Computed values

Calculations on cubic boron nitride (-0.5% (111) biaxial strain) with DFT (PBEsol) yield a V/N of 5.8 Å3/atom. Measurements on unstrained BN (F-43m) find a volume of 5.91 Å³/atom (diffraction).
With r2SCAN+D4, we obtain for trigonal Zn6S4SeTe (P3m1, No. 156) a V/N of 21.2 Å3/atom.
Calculations on monoclinic Te2O2SeS (Pm, No. 6) with DFT (LDA) yield a V/N of 17.6 Å3/atom.
With DFT (PBEsol), we obtain for tetragonal ordered WGe0.25Si1.75 (P4mm, No. 99) a V/N of 13.6 Å3/atom.
With DFT (PBEsol), we obtain for Ti2TaBi (P4/mmm) a V/N of 18.3 Å3/atom.
Calculations on Ag2CdGeS2Te2 (C2) with DFT (r2SCAN) yield a V/N of 27.1 Å3/atom.
With SevenNet-l3i5+D3(BJ) (machine-learned potential), we obtain for chalcopyrite MgSiAs2 (I-42d) a V/N of 23.1 Å3/atom.
Calculations on Ru2Al3 (I4/mmm) (-4.5% biaxial strain in the (110) plane) with AM05 yield a V/N of 12.6 Å3/atom.